Relaxed structures from a DFT study of interstitial Pt in Bi2Se3 (R-3m)

They can include metastable forms and reference structures, such as a clean host or a free molecule. Learned potentials proposed many of the starting structures, and made any amorphous part.

A periodic cell (Bi20PtSe30, charge +4), relaxed in r2SCAN+rVV10:
51
Lattice="-10.3616 3.5894 0 -4.1447 -4.7858 -9.76 -6.217 -5.9823 9.76" pbc="T T T"
Bi -12.503 -2.424 -7.852
Bi -8.392 -2.292 -7.855
Se -10.386 -3.514 -6.288
Se -6.002 -3.409 -6.332
Se -12.62 0.177 -6.299
Se -14.456 -3.628 -6.24
Pt -4.145 -2.378 -4.89
Se -16.634 -4.733 -3.571
Se -8.328 -4.721 -3.562
Se -12.445 -4.726 -3.545
Se -6.026 -1.337 -3.48
Se -10.288 -1.245 -3.501
Se -14.458 -0.944 -3.502
Bi -6.332 -5.917 -2.078
Bi -18.7 -5.97 -2.028
Bi -10.42 -5.98 -2.02
Bi -14.56 -5.887 -2.026
Bi -12.308 -2.379 -1.974
Bi -8.288 -2.461 -1.886
Bi -10.252 1.136 -1.928
Bi -4.13 -2.372 -1.547
Se -12.494 -7.17 -0.149
Se -8.196 -7.085 -0.14
Se -10.37 -3.553 -0.145
Se -16.535 -7.218 -0.028
Se -8.323 0.077 0.002
Se -14.494 -3.586 0.122
Se -6.307 -3.643 0.122
Se -12.365 0.028 0.124
Se -4.12 0.081 0.07
Bi -10.368 -8.36 1.524
Bi -12.549 -4.764 1.95
Bi -16.573 -4.684 1.866
Bi -10.301 -1.252 2.002
Bi -14.438 -1.158 1.997
Bi -6.162 -1.176 2.006
Bi -1.975 -1.245 1.967
Bi -8.167 -4.808 2.057
Se -10.406 -6.204 3.48
Se -6.168 -6.009 3.537
Se -14.569 -5.896 3.478
Se -12.418 -2.415 3.521
Se -4.098 -2.321 3.528
Se -8.227 -2.401 3.554
Se -6.252 -3.623 6.208
Se -10.399 -3.511 6.215
Se -8.504 -7.324 6.308
Se -14.473 -3.627 6.261
Bi -12.354 -4.709 7.826
Bi -8.377 -4.701 7.768
Se -16.595 -2.434 9.664

A periodic cell (Bi20PtSe30, charge +2), relaxed in r2SCAN+rVV10:
51
Lattice="-10.3616 3.5894 0 -4.1447 -4.7858 -9.76 -6.217 -5.9823 9.76" pbc="T T T"
Bi -12.414 -2.433 -7.875
Bi -8.34 -2.324 -7.823
Se -12.449 -0.004 -6.405
Se -10.349 -3.564 -6.268
Se -6.018 -3.456 -6.27
Se -14.462 -3.613 -6.244
Pt -4.141 -2.393 -4.884
Se -8.314 -4.777 -3.562
Se -16.618 -4.767 -3.54
Se -12.443 -4.741 -3.51
Se -10.315 -1.245 -3.499
Se -14.472 -0.969 -3.54
Se -6.195 -1.196 -3.361
Bi -6.312 -5.917 -2.064
Bi -18.686 -5.98 -1.99
Bi -10.389 -5.972 -1.982
Bi -14.539 -5.932 -1.997
Bi -12.331 -2.393 -1.903
Bi -8.291 -2.4 -1.893
Bi -10.304 1.123 -1.945
Bi -4.175 -2.356 -1.65
Se -12.46 -7.204 -0.099
Se -8.207 -7.103 -0.113
Se -8.325 0.002 -0.055
Se -10.366 3.533 -0.066
Se -16.536 -7.182 0.047
Se -14.421 -3.601 0.042
Se -10.44 -3.58 -0.05
Se -6.292 -3.666 0.105
Se -12.402 0.024 0.091
Se -4.132 0.055 0.06
Bi -10.321 -8.411 1.644
Bi -16.572 -4.781 1.884
Bi -12.526 -4.787 1.896
Bi -14.47 -1.208 1.976
Bi -10.322 -1.249 1.99
Bi -6.173 -1.197 1.984
Bi -1.969 -1.245 1.973
Bi -8.187 -4.852 2.053
Se -10.388 -6.209 3.534
Se -14.545 -5.935 3.488
Se -12.417 -2.439 3.505
Se -8.243 -2.413 3.532
Se -4.111 -2.365 3.5
Se -6.185 -5.991 3.553
Se -10.399 -3.567 6.236
Se -8.48 -7.314 6.26
Se -14.511 -3.616 6.265
Se -6.244 -3.62 6.253
Bi -8.388 -4.741 7.779
Bi -12.444 -4.748 7.868

A periodic cell (Bi20PtSe30, charge +2, atomic moments summing to 1.6 μB), relaxed in r2SCAN+rVV10:
51
Lattice="-10.3616 3.5894 0 -4.1447 -4.7858 -9.76 -6.217 -5.9823 9.76" pbc="T T T"
Bi -12.464 -2.405 -7.851
Bi -8.34 -2.32 -7.837
Se -10.371 -3.536 -6.279
Se -6.087 -3.468 -6.311
Se -12.567 0.117 -6.307
Se -14.473 -3.592 -6.247
Pt -4.141 -2.374 -4.891
Se -8.301 -4.751 -3.534
Se -16.615 -4.749 -3.545
Se -12.442 -4.739 -3.52
Se -6.075 -1.275 -3.477
Se -10.335 -1.222 -3.504
Se -14.467 -1.048 -3.487
Bi -18.676 -5.969 -1.991
Bi -10.388 -5.96 -1.986
Bi -14.545 -5.923 -2
Bi -6.267 -5.934 -2.013
Bi -12.363 -2.373 -1.945
Bi -8.282 -2.419 -1.916
Bi -10.303 1.161 -1.946
Bi -4.128 -2.37 -1.65
Se -12.48 -7.158 -0.097
Se -8.236 -7.119 -0.084
Se -10.337 -3.557 -0.07
Se -16.557 -7.197 -0.016
Se -14.522 -3.584 0.047
Se -8.303 0.056 -0.007
Se -4.126 0.058 0.041
Se -6.263 -3.61 0.061
Se -12.38 0.016 0.074
Bi -10.37 -8.36 1.627
Bi -12.497 -4.768 1.92
Bi -16.578 -4.719 1.892
Bi -8.232 -4.795 1.99
Bi -14.473 -1.182 1.963
Bi -10.315 -1.218 1.978
Bi -6.185 -1.172 1.969
Bi -2.006 -1.212 1.962
Se -10.393 -6.093 3.464
Se -6.198 -5.979 3.513
Se -14.525 -5.918 3.479
Se -12.418 -2.403 3.496
Se -8.246 -2.393 3.523
Se -4.118 -2.346 3.502
Se -6.234 -3.599 6.234
Se -10.388 -3.548 6.224
Se -8.411 -7.261 6.288
Se -14.49 -3.605 6.257
Bi -12.396 -4.736 7.827
Bi -8.348 -4.732 7.774
Se -16.59 -2.413 9.696

A periodic cell (Bi20PtSe30), relaxed in r2SCAN+rVV10 with forces of up to 0.14 eV/Å left:
51
Lattice="-10.3616 3.5894 0 -4.1447 -4.7858 -9.76 -6.217 -5.9823 9.76" pbc="T T T"
Bi -12.421 -2.475 -7.929
Bi -8.282 -2.39 -7.827
Se -14.475 -3.601 -6.304
Se -10.358 -3.599 -6.301
Se -6.213 -3.575 -6.26
Se -12.424 -0.145 -6.184
Se -16.584 -4.806 -3.519
Se -12.446 -4.785 -3.5
Se -8.301 -4.799 -3.525
Se -14.518 -1.205 -3.493
Se -10.35 -1.216 -3.492
Se -6.222 -1.217 -3.476
Bi -14.507 -5.982 -1.953
Bi -6.254 -5.997 -1.973
Bi -8.3 -2.42 -1.954
Bi -18.646 -5.965 -1.93
Bi -10.36 -5.985 -1.935
Bi -12.433 -2.4 -1.945
Bi -4.205 -2.433 -1.894
Bi -10.31 1.185 -1.92
Se -8.294 -7.183 -0.076
Se -10.35 -10.756 -0.005
Se -16.578 -7.167 -0.008
Se -12.425 -7.181 -0.023
Se -14.531 -3.589 -0.009
Se -10.354 -3.595 -0.027
Se -6.223 -3.613 -0.02
Se -12.428 -0.004 0.017
Se -8.275 -0.012 -0.012
Se -4.132 -0.003 0.005
Bi -12.518 -4.75 1.8
Bi -14.453 -1.159 1.824
Bi -10.344 -1.241 1.942
Bi -6.186 -1.226 1.94
Bi -2.037 -1.174 1.93
Bi -10.31 -8.341 2.013
Bi -16.647 -4.763 2.015
Bi -8.298 -4.838 2.034
Se -12.445 -2.394 3.435
Se -14.493 -5.957 3.465
Se -8.266 -2.383 3.517
Se -4.114 -2.391 3.467
Se -10.529 -5.864 3.595
Se -6.062 -5.898 3.609
Pt -8.326 -7.119 3.731
Se -14.494 -3.628 6.282
Se -10.359 -3.583 6.272
Se -6.222 -3.595 6.269
Se -8.288 -7.189 6.358
Bi -12.414 -4.781 7.839
Bi -8.284 -4.744 7.862

A periodic cell (Bi20PtSe30, charge +1, atomic moments summing to 0.7 μB), relaxed in r2SCAN+rVV10:
51
Lattice="-10.3616 3.5894 0 -4.1447 -4.7858 -9.76 -6.217 -5.9823 9.76" pbc="T T T"
Bi -8.298 -2.428 -7.857
Bi -12.43 -2.427 -7.835
Se -14.521 -3.6 -6.282
Se -10.365 -3.608 -6.273
Se -6.219 -3.597 -6.29
Se -12.463 -0.105 -6.253
Se -16.608 -4.831 -3.503
Se -12.468 -4.821 -3.515
Se -8.312 -4.832 -3.525
Se -14.602 -1.221 -3.545
Se -10.36 -1.224 -3.508
Se -6.268 -1.21 -3.495
Bi -14.532 -5.996 -1.953
Bi -6.288 -5.995 -2.003
Bi -12.464 -2.404 -1.987
Bi -8.324 -2.402 -1.952
Bi -18.669 -5.958 -1.889
Bi -10.392 -5.994 -1.946
Bi -4.272 -2.471 -1.941
Bi -10.287 1.161 -1.917
Se -10.479 -3.561 -0.097
Se -16.588 -7.162 0.027
Se -12.429 -7.199 0.002
Se -8.309 -7.186 -0.013
Se -14.491 -3.627 0.044
Se -6.209 -3.631 -0.018
Se -8.302 -0.06 -0.047
Se -4.155 -0.053 -0.024
Se -12.477 -0.015 -0.029
Se -10.374 3.557 -0.005
Bi -12.568 -4.718 1.796
Bi -10.355 -8.413 1.915
Bi -8.424 -4.737 1.909
Bi -10.356 -1.181 1.909
Bi -6.215 -1.197 1.938
Bi -2.059 -1.182 1.924
Bi -14.438 -1.092 1.854
Bi -16.623 -4.783 2.038
Se -14.501 -6.039 3.437
Se -12.428 -2.37 3.419
Se -10.358 -6.053 3.539
Se -8.32 -2.37 3.479
Se -4.141 -2.372 3.483
Se -15.936 -2.607 3.803
Pt -7.904 -6.347 4.015
Se -8.299 -7.204 6.32
Se -14.478 -3.641 6.328
Se -10.38 -3.614 6.262
Se -6.228 -3.613 6.272
Bi -8.294 -4.741 7.843
Bi -12.386 -4.809 7.87

A periodic cell (Bi20PtSe30, charge +3, atomic moments summing to 0.8 μB), relaxed in r2SCAN+rVV10:
51
Lattice="-10.3616 3.5894 0 -4.1447 -4.7858 -9.76 -6.217 -5.9823 9.76" pbc="T T T"
Bi -12.465 -2.41 -7.858
Bi -8.371 -2.293 -7.848
Se -12.546 0.106 -6.356
Se -10.369 -3.525 -6.282
Se -6.019 -3.423 -6.312
Se -14.46 -3.608 -6.242
Pt -4.141 -2.374 -4.891
Se -16.628 -4.74 -3.563
Se -8.324 -4.738 -3.564
Se -12.445 -4.723 -3.53
Se -10.3 -1.237 -3.502
Se -14.465 -0.946 -3.523
Se -6.098 -1.265 -3.428
Bi -6.324 -5.912 -2.074
Bi -18.691 -5.966 -2.014
Bi -10.41 -5.968 -2.004
Bi -14.552 -5.903 -2.015
Bi -12.318 -2.375 -1.94
Bi -8.281 -2.422 -1.895
Bi -10.272 1.134 -1.935
Bi -4.144 -2.359 -1.594
Se -12.482 -7.171 -0.129
Se -8.202 -7.084 -0.132
Se -10.404 -3.556 -0.1
Se -16.545 -7.188 0.004
Se -8.316 0.047 -0.028
Se -14.456 -3.585 0.076
Se -6.297 -3.645 0.111
Se -12.379 0.03 0.106
Se -4.125 0.076 0.063
Bi -10.355 -8.37 1.571
Bi -12.542 -4.766 1.916
Bi -16.578 -4.717 1.871
Bi -14.45 -1.174 1.982
Bi -10.307 -1.236 1.991
Bi -6.171 -1.175 1.991
Bi -1.973 -1.232 1.969
Bi -8.174 -4.819 2.052
Se -10.396 -6.195 3.501
Se -6.174 -5.992 3.541
Se -14.56 -5.905 3.478
Se -12.413 -2.418 3.506
Se -8.233 -2.401 3.541
Se -4.104 -2.332 3.511
Se -6.249 -3.612 6.226
Se -10.402 -3.533 6.22
Se -8.48 -7.307 6.289
Se -14.492 -3.616 6.258
Bi -12.397 -4.731 7.835
Bi -8.379 -4.711 7.768
Se -16.59 -2.431 9.674

A periodic cell (Bi20PtSe30, charge +1, atomic moments summing to 0.7 μB), relaxed in r2SCAN+rVV10:
51
Lattice="-10.3616 3.5894 0 -4.1447 -4.7858 -9.76 -6.217 -5.9823 9.76" pbc="T T T"
Bi -12.409 -2.514 -7.939
Bi -8.298 -2.383 -7.902
Se -14.494 -3.623 -6.345
Se -10.355 -3.596 -6.332
Se -6.272 -3.546 -6.337
Se -12.928 -0.376 -6.067
Se -8.3 -4.802 -3.563
Se -10.291 -1.174 -3.588
Se -16.594 -4.792 -3.54
Se -12.446 -4.799 -3.55
Se -14.555 -1.198 -3.513
Se -6.193 -1.17 -3.537
Bi -18.658 -5.956 -1.962
Bi -14.502 -5.957 -2
Bi -10.346 -5.956 -1.984
Bi -6.25 -6.009 -1.956
Bi -12.406 -2.383 -2.019
Bi -8.293 -2.419 -2.026
Bi -4.215 -2.414 -1.958
Bi -10.261 1.186 -1.998
Se -12.43 -7.201 -0.056
Se -10.327 -3.551 -0.092
Se -6.191 -3.589 -0.058
Se -14.412 -3.512 -0.149
Se -4.136 -0.001 -0.059
Se -8.28 -7.176 -0.048
Se -16.62 -7.136 -0.006
Se -12.466 -0.027 -0.009
Se -8.264 -0.017 -0.047
Bi -16.432 -4.731 1.814
Bi -14.383 -1.164 1.789
Bi -10.371 -8.402 1.923
Bi -12.396 -4.769 1.876
Bi -8.293 -4.791 1.91
Bi -10.32 -1.232 1.884
Bi -6.16 -1.221 1.888
Bi -2.038 -1.177 1.878
Se -14.43 -5.961 3.411
Se -10.38 -5.944 3.441
Se -12.409 -2.391 3.424
Se -8.262 -2.385 3.44
Se -4.093 -2.402 3.424
Se -6.258 -5.893 3.539
Pt -17.945 -4.365 4.017
Se -14.49 -3.596 6.222
Se -10.351 -3.567 6.218
Se -6.2 -3.554 6.221
Se -8.257 -7.183 6.296
Bi -12.384 -4.768 7.781
Bi -8.251 -4.672 7.811
Se -6.218 -5.977 9.706

A periodic cell (Bi20PtSe30), relaxed in r2SCAN+rVV10 with forces of up to 0.11 eV/Å left:
51
Lattice="-10.3616 3.5894 0 -4.1447 -4.7858 -9.76 -6.217 -5.9823 9.76" pbc="T T T"
Se -14.501 -1.197 -9.741
Bi -12.369 -2.312 -7.822
Bi -8.296 -2.338 -7.811
Se -14.515 -3.615 -6.294
Se -6.201 -3.562 -6.283
Se -12.433 0.105 -6.296
Se -10.342 -3.454 -6.23
Pt -15.519 -3.329 -3.929
Se -14.38 -1.144 -3.587
Se -12.397 -4.809 -3.531
Se -8.336 -4.732 -3.478
Se -10.363 -1.167 -3.467
Se -6.223 -1.166 -3.468
Bi -14.567 -5.93 -2.086
Bi -10.375 -5.971 -1.96
Bi -12.462 -2.378 -1.96
Bi -18.689 -5.984 -1.948
Bi -8.318 -2.333 -1.919
Bi -10.407 1.209 -1.879
Bi -6.276 -5.803 -1.838
Bi -4.176 -2.284 -1.843
Se -12.484 -7.212 -0.088
Se -16.591 -7.16 0.015
Se -8.24 -7.16 -0.038
Se -10.341 -3.586 -0.01
Se -14.521 -3.547 -0.018
Se -12.462 -0.014 0.003
Se -8.292 0.029 0.046
Se -4.163 -0.031 -0.016
Se -6.227 -3.407 0.139
Bi -12.454 -4.817 1.81
Bi -10.382 -8.357 1.895
Bi -8.304 -4.779 1.946
Bi -16.571 -4.735 1.905
Bi -10.359 -1.251 1.878
Bi -14.524 -1.193 1.926
Bi -2.081 -1.188 1.937
Bi -6.225 -1.173 2.017
Se -10.393 -5.97 3.448
Se -12.444 -2.515 3.38
Se -14.485 -5.955 3.464
Se -6.22 -5.963 3.5
Se -8.328 -2.389 3.508
Se -4.125 -2.365 3.515
Se -12.538 -0.628 5.886
Se -8.324 -7.2 6.307
Se -14.568 -3.612 6.294
Se -10.337 -3.642 6.288
Se -6.226 -3.59 6.251
Bi -8.272 -4.767 7.836
Bi -12.465 -4.748 7.832

A periodic cell (Bi20PtSe30), relaxed in r2SCAN+rVV10 with forces of up to 0.40 eV/Å left:
51
Lattice="-10.3616 3.5894 0 -4.1447 -4.7858 -9.76 -6.217 -5.9823 9.76" pbc="T T T"
Bi -12.387 -2.353 -7.873
Bi -8.254 -2.39 -7.874
Se -10.31 -3.579 -6.314
Se -6.182 -3.561 -6.307
Se -14.455 -3.547 -6.31
Se -12.409 0.045 -6.34
Se -12.435 -4.779 -3.556
Se -8.302 -4.758 -3.557
Se -14.505 -1.182 -3.563
Se -10.432 -1.142 -3.571
Se -16.563 -4.774 -3.506
Se -6.176 -1.161 -3.529
Bi -18.627 -5.916 -1.952
Bi -10.367 -5.945 -2.013
Bi -6.227 -5.941 -1.984
Bi -12.479 -2.352 -2.044
Bi -4.141 -2.353 -1.983
Bi -8.3 -2.344 -2.022
Bi -14.478 -5.935 -1.933
Bi -10.397 1.188 -1.946
Se -6.338 -3.506 -0.168
Se -14.517 -3.555 -0.107
Se -12.383 0.005 -0.062
Se -8.244 0.032 -0.057
Se -4.095 -0.026 -0.051
Se -8.263 -7.15 -0.05
Se -16.539 -7.137 -0.022
Se -12.409 -7.109 -0.011
Se -10.346 -3.562 -0.025
Se -10.281 3.558 0.001
Bi -8.423 -4.68 1.743
Bi -14.645 -1.111 1.817
Bi -10.318 -1.102 1.823
Bi -10.36 -8.347 1.866
Bi -16.563 -4.758 1.898
Bi -6.181 -1.166 1.899
Bi -2.025 -1.175 1.927
Bi -12.525 -4.648 2.063
Se -10.36 -5.969 3.387
Se -8.263 -2.349 3.385
Se -14.537 -6.053 3.488
Se -6.298 -5.964 3.486
Se -4.119 -2.352 3.451
Pt -14.169 -2.741 3.809
Se -11.759 -2.546 3.783
Se -6.197 -3.571 6.241
Se -8.276 -7.151 6.267
Se -14.437 -3.574 6.3
Se -10.228 -3.643 6.357
Bi -12.348 -4.782 7.857
Bi -8.213 -4.758 7.893

A periodic cell (Bi20PtSe30, charge +1, atomic moments summing to 0.7 μB), relaxed in r2SCAN+rVV10 with forces of up to 0.13 eV/Å left:
51
Lattice="-10.3616 3.5894 0 -4.1447 -4.7858 -9.76 -6.217 -5.9823 9.76" pbc="T T T"
Bi -12.49 -2.369 -7.888
Bi -8.236 -2.352 -7.9
Se -12.494 0.006 -6.38
Se -14.517 -3.585 -6.324
Se -10.347 -3.57 -6.342
Se -6.209 -3.572 -6.325
Pt -9.688 -2.865 -4.031
Se -10.861 -0.828 -3.79
Se -8.352 -4.933 -3.692
Se -12.503 -4.825 -3.563
Se -16.593 -4.765 -3.517
Se -14.565 -1.217 -3.476
Se -6.157 -1.216 -3.496
Bi -18.652 -5.961 -1.973
Bi -14.523 -5.997 -1.995
Bi -10.374 -5.977 -2.038
Bi -12.423 -2.387 -2.027
Bi -6.173 -6.007 -1.897
Bi -8.126 -2.428 -1.876
Bi -4.095 -2.378 -1.931
Bi -10.334 1.29 -1.903
Se -14.555 -3.575 -0.098
Se -8.298 -0.063 -0.108
Se -16.607 -7.206 -0.039
Se -12.465 -7.159 -0.049
Se -8.328 -7.165 -0.048
Se -10.344 -3.591 -0.036
Se -12.404 -0.037 -0.01
Se -4.165 -0.003 -0.016
Se -10.365 3.571 -0.02
Se -6.12 -3.632 0.084
Bi -10.406 -8.336 1.858
Bi -16.573 -4.789 1.861
Bi -12.392 -4.77 1.914
Bi -8.288 -4.812 1.902
Bi -6.188 -1.311 1.927
Bi -14.466 -1.246 1.937
Bi -10.344 -1.238 1.898
Bi -2.082 -1.216 1.897
Se -14.503 -5.945 3.435
Se -10.389 -5.99 3.464
Se -6.219 -6.017 3.454
Se -12.365 -2.417 3.498
Se -8.263 -2.43 3.473
Se -4.13 -2.445 3.476
Se -14.512 -3.584 6.244
Se -10.356 -3.61 6.216
Se -6.243 -3.626 6.241
Se -8.287 -7.154 6.269
Bi -12.422 -4.775 7.795
Bi -8.325 -4.756 7.8

A periodic cell (Bi20PtSe30), relaxed in r2SCAN+rVV10:
51
Lattice="-10.3616 3.5894 0 -4.1447 -4.7858 -9.76 -6.217 -5.9823 9.76" pbc="T T T"
Se -14.502 -1.199 -9.709
Bi -8.283 -2.495 -7.891
Bi -12.453 -2.422 -7.819
Se -14.519 -3.606 -6.254
Se -10.343 -3.599 -6.281
Se -6.244 -3.611 -6.272
Se -12.435 -0.034 -6.258
Se -16.55 -4.798 -3.45
Se -8.291 -4.813 -3.456
Se -14.511 -1.261 -3.487
Se -10.421 -1.251 -3.453
Se -6.208 -1.265 -3.457
Se -12.399 -4.811 -3.447
Bi -10.302 1.283 -2.092
Bi -14.482 -5.994 -1.928
Bi -6.203 -5.986 -1.903
Bi -12.457 -2.397 -1.909
Bi -8.296 -2.39 -1.915
Bi -4.146 -2.448 -1.9
Bi -18.61 -5.86 -1.781
Bi -10.334 -5.946 -1.847
Se -16.621 -7.211 -0.034
Se -12.412 -7.23 -0.013
Se -10.349 -3.669 0.02
Se -14.536 -3.636 0.025
Se -6.263 -3.626 0.044
Se -4.143 -0.107 -0.025
Se -12.403 0 -0.024
Se -8.311 -0.007 -0.008
Se -8.293 -7.04 0.158
Bi -16.584 -4.859 1.918
Bi -12.439 -4.827 1.928
Bi -14.446 -1.185 1.891
Bi -10.348 -1.174 1.942
Bi -6.234 -1.213 1.935
Bi -2.077 -1.217 1.922
Bi -10.363 -8.395 1.955
Bi -8.329 -4.758 2.012
Se -14.511 -6.143 3.391
Se -10.415 -5.986 3.527
Se -6.161 -6.019 3.479
Se -12.417 -2.406 3.472
Se -4.149 -2.419 3.489
Se -8.313 -2.291 3.529
Se -14.361 -4.244 5.896
Pt -15.604 -2.211 5.908
Se -8.391 -7.241 6.238
Se -6.387 -3.588 6.177
Se -10.374 -3.633 6.293
Bi -12.407 -4.847 7.847
Bi -8.302 -4.819 7.81

A periodic cell (Bi20PtSe30), relaxed in r2SCAN+rVV10 with forces of up to 0.12 eV/Å left:
51
Lattice="-10.3616 3.5894 0 -4.1447 -4.7858 -9.76 -6.217 -5.9823 9.76" pbc="T T T"
Bi -8.323 -2.405 -7.86
Bi -12.467 -2.458 -7.849
Se -14.535 -3.593 -6.256
Se -10.368 -3.598 -6.279
Se -6.244 -3.563 -6.287
Se -12.492 -0.054 -6.277
Se -9.739 -1.06 -3.878
Pt -12.115 -0.834 -3.816
Se -12.483 -4.823 -3.473
Se -8.293 -4.836 -3.462
Se -14.59 -1.14 -3.527
Se -16.609 -4.814 -3.443
Se -6.171 -1.212 -3.449
Bi -10.447 1.052 -2.084
Bi -10.404 -5.995 -1.953
Bi -18.709 -6.027 -1.922
Bi -14.548 -6.027 -1.922
Bi -8.257 -2.443 -1.905
Bi -4.147 -2.403 -1.909
Bi -6.322 -6.061 -1.805
Bi -12.554 -2.482 -1.82
Se -10.312 -3.543 -0.055
Se -16.624 -7.18 0.024
Se -12.428 -7.18 0.018
Se -8.263 -7.153 -0.007
Se -6.194 -3.613 0.024
Se -8.322 -0.013 -0.008
Se -4.162 0.012 0
Se -10.391 3.539 -0.026
Se -14.644 -3.645 0.114
Se -12.458 -0.03 0.083
Bi -10.443 -8.415 1.926
Bi -12.392 -4.765 1.875
Bi -10.383 -1.206 1.949
Bi -6.242 -1.211 1.929
Bi -2.085 -1.235 1.92
Bi -16.56 -4.778 1.952
Bi -8.281 -4.783 1.968
Bi -14.509 -1.194 1.983
Se -14.401 -5.924 3.4
Se -10.38 -5.992 3.464
Se -6.246 -5.979 3.532
Se -12.423 -2.396 3.505
Se -8.286 -2.384 3.509
Se -4.153 -2.371 3.504
Se -8.342 -7.136 6.248
Se -14.552 -3.573 6.282
Se -10.398 -3.607 6.289
Se -6.241 -3.604 6.268
Bi -12.485 -4.803 7.845
Bi -8.308 -4.794 7.831

A periodic cell (Bi20PtSe30, charge +1, atomic moments summing to 0.8 μB), relaxed in r2SCAN+rVV10:
51
Lattice="-10.3616 3.5894 0 -4.1447 -4.7858 -9.76 -6.217 -5.9823 9.76" pbc="T T T"
Bi -12.418 -2.402 -7.866
Bi -8.316 -2.336 -7.826
Se -14.478 -3.573 -6.254
Se -10.356 -3.553 -6.276
Se -6.097 -3.488 -6.281
Se -12.502 0.046 -6.346
Pt -4.141 -2.374 -4.891
Se -16.604 -4.759 -3.53
Se -8.291 -4.77 -3.535
Se -12.44 -4.736 -3.508
Se -10.348 -1.205 -3.508
Se -14.479 -1.048 -3.532
Se -6.141 -1.204 -3.437
Bi -18.669 -5.964 -1.971
Bi -14.53 -5.938 -1.988
Bi -10.373 -5.946 -1.971
Bi -6.254 -5.93 -2.014
Bi -10.328 1.176 -1.956
Bi -12.382 -2.362 -1.927
Bi -8.284 -2.374 -1.925
Bi -4.151 -2.357 -1.714
Se -12.463 -7.161 -0.071
Se -8.238 -7.119 -0.071
Se -16.564 -7.172 0.01
Se -14.485 -3.588 0.014
Se -10.376 -3.553 -0.037
Se -6.26 -3.611 0.048
Se -12.398 0.02 0.047
Se -8.295 0.032 -0.032
Se -4.131 0.047 0.026
Bi -10.348 -8.374 1.69
Bi -16.576 -4.765 1.903
Bi -12.478 -4.78 1.902
Bi -14.487 -1.197 1.949
Bi -6.192 -1.175 1.949
Bi -8.244 -4.8 1.992
Bi -10.331 -1.203 1.964
Bi -2.01 -1.205 1.959
Se -10.381 -6.093 3.508
Se -6.207 -5.959 3.514
Se -14.512 -5.937 3.484
Se -12.42 -2.406 3.485
Se -8.258 -2.382 3.507
Se -4.124 -2.359 3.483
Se -10.382 -3.567 6.23
Se -8.402 -7.242 6.258
Se -14.505 -3.588 6.253
Se -6.229 -3.585 6.252
Bi -12.442 -4.737 7.843
Bi -8.343 -4.738 7.777
Se -16.584 -2.402 9.71

A periodic cell (Bi38PtSe57, charge +4), relaxed in r2SCAN+rVV10:
96
Lattice="-4.1447 9.5717 -9.76 -14.5063 3.5894 0 -4.1447 11.9646 9.76" pbc="T T T"
Bi -12.443 11.906 -7.84
Bi -16.605 11.959 -7.827
Bi -6.191 8.387 -7.746
Bi -8.286 11.976 -7.749
Se -14.512 10.761 -6.287
Se -6.177 10.798 -6.254
Se -12.43 14.312 -6.312
Se -16.562 14.368 -6.31
Se -8.322 14.416 -6.295
Se -4.12 7.164 -6.244
Se -10.359 10.774 -6.245
Se -10.403 5.956 -3.508
Se -6.219 5.982 -3.518
Se -16.572 9.585 -3.473
Se -12.458 9.591 -3.517
Se -8.293 9.575 -3.529
Se -4.11 9.553 -3.517
Se -14.541 13.221 -3.478
Se -10.368 13.218 -3.499
Se -6.208 13.196 -3.521
Se -8.244 16.73 -3.46
Se -16.581 16.755 -3.493
Se -12.429 17.005 -3.445
Bi -8.293 4.779 -2.013
Bi -10.388 8.367 -2.015
Bi -6.223 8.369 -2.005
Bi -12.441 12.003 -1.996
Bi -8.299 11.981 -2.013
Bi -18.685 15.538 -1.995
Bi -14.579 15.588 -1.956
Bi -12.447 4.79 -1.895
Bi -4.136 4.848 -1.924
Bi -14.48 8.385 -1.932
Bi -16.601 11.959 -1.945
Bi -6.194 15.539 -1.911
Bi -10.246 15.565 -1.886
Bi -16.593 19.095 -1.892
Bi -8.215 19.097 -1.903
Bi -12.393 19.164 -1.516
Se -2.092 3.536 -0.06
Se -8.284 7.109 -0.096
Se -10.414 10.805 -0.092
Se -6.186 10.812 -0.071
Se -8.327 14.382 -0.052
Se -6.217 3.591 -0.001
Se -12.411 7.193 -0.007
Se -4.15 7.212 -0.008
Se -14.443 10.745 0.035
Se -16.607 14.398 -0.007
Se -18.624 17.911 0.007
Se -16.573 21.507 0.007
Se -8.313 21.526 0.006
Se -20.788 21.564 -0.036
Se -10.343 3.648 0.059
Se -12.397 14.337 0.052
Se -14.539 17.908 0.07
Se -10.311 17.914 0.091
Se -12.44 21.609 0.095
Bi -8.332 9.555 1.515
Bi -10.347 5.906 1.892
Bi -6.294 5.923 1.903
Bi -14.494 5.983 1.893
Bi -16.619 9.585 1.901
Bi -12.509 9.622 1.902
Bi -4.131 9.624 1.889
Bi -14.53 13.18 1.909
Bi -10.48 13.154 1.885
Bi -18.629 20.35 1.946
Bi -6.145 13.131 1.954
Bi -12.426 16.738 2.012
Bi -8.283 16.718 1.995
Bi -16.545 16.771 1.994
Bi -14.501 20.35 2.005
Se -14.518 8.399 3.436
Se -6.425 8.493 3.446
Se -8.296 11.713 3.443
Se -16.622 11.958 3.43
Se -10.148 8.499 3.46
Se -12.481 11.989 3.459
Se -14.517 15.523 3.52
Se -10.357 15.502 3.498
Se -6.183 15.499 3.477
Se -18.649 15.553 3.491
Se -12.43 19.144 3.528
Se -16.614 19.166 3.517
Pt -8.289 9.573 4.879
Se -6.433 10.648 6.3
Se -10.154 10.655 6.311
Se -14.464 10.78 6.329
Se -16.568 14.339 6.323
Se -12.403 14.303 6.294
Se -8.293 14.407 6.309
Se -18.668 17.942 6.308
Bi -14.466 13.152 7.859
Bi -10.284 13.225 7.855
Bi -6.231 13.243 7.866
